DFT-PBE predicts that MnFeNi (Cm) (uniaxial strain ε = +0.75% along [010]) has a net magnetic moment μ of 0.00 μB/atom.

rev-vdW-DF2 predicts that MnPS3 (C2/m) (-0.5% biaxial strain in the (001) plane) has a net magnetic moment μ of 0.00 μB/atom.

BLYP gives BaFe₂HfO₆ (P4/mmm) a DOS within ~0.2 eV of EF of 0.650 states/eV per atom, an electron spin polarization in an energy window around EF of -68.05 % and a maximum atom-resolved spin moment of 2.314 Bohr magnetons.

DFT-PBEsol gives ZrS₂ (Pca2₁) (uniaxial strain ε = +0.75% along [100]) a mh* (harmonic average over directions) of 0.347 mₑ, a strain energy Es of 0.499 meV atom⁻¹ and a uniaxial tensile stress (negative in compression) of 1.096 GPa.

DFT-PBEsol predicts that MnP-type FeAs (Pnma) (+1.5% biaxial strain in the (100) plane, other dimensions held) has a net magnetic moment μ of 0.00 μB/atom.

rev-vdW-DF2 gives Sr2ZrRuO6 (I4/m) a DOS within ~0.2 eV of EF of 0.269 states/eV per atom, an electron spin polarization in an energy window around EF of -92.74 % and a maximum atom-resolved spin moment of 1.407 Bohr magnetons.

DFT (LDA) predicts that VTaSi₂ (Pmmm) (pressure: 5 GPa) has a DOS within ~0.2 eV of EF of 0.581 states/eV per atom.

PET-OMat-S (machine-learned potential) predicts that cubic GaAs (biaxial ε∥ = -0.8%, (001) plane) (remark: without LO-TO splitting) has a highest phonon wavenumber at q = 0 (without LO–TO splitting) of 255 cm^-1. When unstrained GaAs (F-43m) is measured, the highest zone-centre phonon is 269.1 cm⁻¹ (polycrystal, 295 K, micro-Raman).

PET-MAD-S 1.6 (machine-learned potential) predicts that ordered LiSn₀.₅Si₀.₅ (P6₃/mmc) (pressure: 2 GPa) has an average volume per atom of 19.4 Å³/atom.

MACE-MPA-0 (machine-learned potential) gives D03 Cu₃Sn an average volume per atom of 14.5 Å³/atom. In experiments on Cu3Sn (Cmcm), the volume is 14.29 Å³/atom (293 K, diffraction).

DFT-PBE predicts that Cu₆In₃Al₂GaO₁₂ (P3̄1m) (biaxial ε∥ = +1%, (0001) plane) (remark: doubtful) has an average in-plane normal stress (+ tensile, − compressive) of 1.984 GPa.

DFT-PBE gives ordered InSb₀.₅As₀.₅ (P4̄m2) (pressure: 4 GPa) a length of lattice vector a of 4.423 Å, a length of lattice vector c of 6.238 Å, a ρ_calc of 5.802 g/cm3, a mean distance to the closest neighbouring atom of 2.676 Å, a shortest center-to-vertex distance in the Sb coordination polyhedron of 2.769 Å and a distance from Sb to its farthest first-shell neighbor of 2.769 Å.